Calculated properties

| crystal | symmetry | theory | result | expt. |
|---|---|---|---|---|
| SnPbS4 | P3m1 | r²SCAN+D3(BJ) | mean atomic volume 24 A^3/atom | - |
| monoclinic HfO₂ | P2₁/c, No. 14 | PET-OMAD-S (machine-learned potential) | isotropic shear modulus μ (Hill approximation) 101.6 GPa; E_VRH 259.7 GPa | shear modulus 109.2 GPa (powder, sonic resonance at room temperature), Young's modulus 240 GPa (monoclinic, 298 K) |